How well do first-principles methods describe β-RbSmMo2O8?

Volume: calculated: r²SCAN 16.72 Å³/atom | experiment: 16.46 Å³/atom (300 K, diffraction); 16.21 Å³/atom (300 K, diffraction)